Computed values

Rh3PtNi2Al6 (P4mm, No. 99) was studied in PET-OMat-S (machine-learned potential) (remark: without LO-TO splitting), where its top zone-centre optical mode equals 382 cm⁻¹.
TaMoGe2Si2 (Amm2, No. 38) was studied in MACE-MPA-0 (machine-learned potential) (remark: without LO-TO splitting), where its top zone-centre optical mode equals 320 cm⁻¹.
Within PET-OMat-S (machine-learned potential), Cd2BVO6 (R3, No. 146) (remark: without LO-TO splitting) is found to have a top zone-centre optical mode of 1070 cm⁻¹.
NbS2 (P-3m1, No. 164) (under biaxial strain of +2% in the (0001) plane) was studied in r2SCAN+rVV10 (remark: without LO-TO splitting), where its top zone-centre optical mode equals 387 cm⁻¹. Experiment gives unstrained NbS2 (3-layer polytype, R3m) a highest zone-centre phonon of 450 cm⁻¹ (Raman spectroscopy).
Within rSCAN, Al4SbAs3 (P-43m, No. 215) (remark: without LO-TO splitting) is found to have a top zone-centre optical mode of 394 cm⁻¹.
Within SCAN, Na4AsBr (I4/mmm, No. 139) (under biaxial strain of -1% in the (001) plane) (remark: without LO-TO splitting) is found to have a top zone-centre optical mode of 219 cm⁻¹.
ZnHgSTe (R3m) (on the lattice of CdHgSTe) was studied in MACE-MPA-0 (machine-learned potential) (remark: without LO-TO splitting), where its top zone-centre optical mode equals 206 cm⁻¹.
TiO2-II (Pbcn) (+1% uniaxial strain along [001], other dimensions held) was studied in GFN1-xTB (tight binding) (remark: without LO-TO splitting), where its top zone-centre optical mode equals 699 cm⁻¹. Measurements on unstrained TiO2 (rutile, P42/mnm) find a highest zone-centre phonon of 826 cm⁻¹ (single crystal, B2g mode).